Calculated properties

When Zr3Al (Pm-3m) at ambient pressure is measured, the volume is 21.18 Å³/atom (diffraction). EAM (force field) gives L12 Zr₃Al (P = 6 GPa) an average volume per atom of 21.0 Å3/atom.